Simulation summary

Q: What does HSE12s give for ScRh2Ga (space group Cmcm)?
A: The density of states within about 0.2 eV of the Fermi level is 0.367 states/eV per atom.

Q: What does DFT-r2SCAN give for monoclinic AgCu$_{4}$NiSn$_{2}$ (space group Pm) (-1% (010) biaxial strain)?
A: The volume is 14 Å³ per atom.

Q: What does DFT-PBEsol give for orthorhombic SnTiO$_{3}$ (space group Amm2) (using the GeTiO$_{3}$ cell parameters)?
A: The electron effective mass is 0.90 electron masses.

Q: What does EAM (force field) give for orthorhombic Zr$_{3}$FeCu (space group Fmmm)?
A: The volume is 18 Å³ per atom.

Task: estimate the DFT-HSE06 result for orthorhombic Ga$_{6}$AsP$_{5}$ (space group C222) (-0.8% strain applied along the [010] axis).
Answer: computed band gap 2.1 eV

Task: estimate the DFT-r2SCAN result for trigonal BaZrPd$_{2}$Sb$_{2}$ (space group P$\bar{3}$m1).
Answer: volume 25 Å³ per atom

Q: What does HISS give for monoclinic NiSn (space group C2/m)?
A: The volume is 16 Å³ per atom.
Experimentally, NiSn (P63/mmc) has a volume of 18.18 Å³/atom (diffraction).

Q: What does DFT-r2SCAN give for rhombohedral MgPb$_{3}$SnSe$_{5}$ (space group R3m)?
A: The volume is 27 Å³ per atom.

Q: What does HSE12s give for tetragonal Sc$_{4}$HfTaCo$_{6}$ (space group I4/mmm)?
A: The magnetic moment is 0.3 μB per atom.

Task: estimate the DFT-r2SCAN result for Pt4FeZr (space group F-43m).
Answer: formation energy -0.5 eV per atom

Q: What does DFT-PBEsol give for orthorhombic Cu$_{3}$Co$_{4}$Ni$_{5}$ (space group Pmm2) (at 20 GPa)?
A: The magnetic moment is 0.7 μB per atom.

Task: estimate the DFT-r2SCAN result for cubic perovskite TlMnCl3 (space group Pm-3m) (remark: doubtful).
Answer: electron effective mass 1.04 electron masses

Task: estimate the DFT-PBEsol result for monoclinic Co$_{3}$AgCu$_{4}$ (space group Cm) (+2.25% shear, axes [100] and [010]).
Answer: density of states within about 0.2 eV of the Fermi level 0.872 states/eV per atom, spin polarisation near the Fermi level -58.07 %, largest spin moment on one atom 1.654 μB, energy relative to the unstrained cell 0.838 meV/atom and shear stress 1.007 GPa

Task: estimate the DFT-PBEsol result for rhombohedral Mn$_{7}$Co (space group R$\bar{3}$m).
Answer: volume 11 Å³ per atom

Q: What does MACE-MPA-0 (machine-learned potential) give for rhombohedral AgInSeTe (space group R3m) (-2.4% (0001) biaxial strain)?
A: The energy relative to the unstrained cell is 7.142 meV/atom and the mean in-plane stress, positive in tension is -1.396 GPa.

Task: estimate the SevenNet-0 (machine-learned potential) result for CuCoP2O7 (space group C2).
Answer: lowest optical phonon at the zone centre (negative if imaginary) 50.51 cm⁻¹

Task: estimate the DFT-HSE06 result for BiO2 (space group I41/amd) (remark: doubtful: it includes the strain energy of another functional's geometry).
Answer: energy relative to the rutile structure 3.03 meV/atom

Q: What does DFT-r2SCAN give for monoclinic Ca$_{2}$Si$_{3}$O$_{8}$ (space group C2/m)?
A: The volume is 10 Å³ per atom.

Q: What does DFT-PBEsol give for LuTaN2 (space group P63/mmc)?
A: The volume is 11 Å³ per atom.

Task: estimate the DFT-PBEsol result for tetragonal Mo$_{8}$Zn (space group I4/mmm).
Answer: computed band gap 0.0 eV

Q: What does DFT-HSE06 give for monoclinic Sc$_{2}$PdSi$_{2}$ (space group C2/m)?
A: The formation energy is -1.0 eV per atom.

Q: What does DFT-r2SCAN give for trigonal TiAgAl$_{3}$ (space group P3m1) (at 10 GPa)?
A: The volume is 17 Å³ per atom.

Task: estimate the MACE-MPA-0 (machine-learned potential) result for Nb2C (space group P-3m1) (+2.25% biaxial strain in the (10-10) plane).
Answer: volume 14 Å³ per atom

Task: estimate the HSE06+BSE result for Pb2Zr3O8 (space group C2/m) (+0.5% biaxial strain in the (010) plane).
Answer: refractive index at 589 nm with excitons 2.299

Q: What does DFT-PBEsol give for monoclinic Ca$_{2}$Ti$_{2}$SnO$_{8}$ (space group C2/m) (+1.5% strain applied along the [001] axis) (remark: doubtful)?
A: The electron effective mass is 2.03 electron masses.

Task: estimate the WC result for cubic RuPdAs (space group F$\bar{4}$3m).
Answer: density of states within about 0.2 eV of the Fermi level 0.481 states/eV per atom and mean Fermi velocity 6.007 10⁵ m/s

Q: What does DFT-HSE06 give for cubic RaCaScSbO$_{6}$ (space group F$\bar{4}$3m)?
A: The volume is 14 Å³ per atom.

Q: What does DFT-PBEsol give for Be3Pb4S3Se4 (space group R3m)?
A: The volume is 25 Å³ per atom.

Q: What does DFT (LDA) give for monoclinic C$_{10}$H$_{5}$F$_{5}$Fe (space group P2$_{1}$/m) (at 1 GPa)?
A: The computed smallest direct gap is 2.693 eV.

Q: What does OFR2 give for tetragonal La$_{2}$Pt$_{4}$Al$_{3}$Si (space group P$\bar{4}$m2)?
A: The density of states within about 0.2 eV of the Fermi level is 0.561 states/eV per atom.

Task: estimate the EAM (force field) result for orthorhombic Fe$_{7}$Ni (space group Pmmm) (-2.25% (001) biaxial strain).
Answer: energy relative to the unstrained cell 15.03 meV/atom and mean in-plane stress, positive in tension -9.693 GPa

Task: estimate the DFT-r2SCAN result for hexagonal SrPdCu$_{4}$ (space group P$\bar{6}$m2) (+0.75% (0001) biaxial strain).
Answer: volume 16 Å³ per atom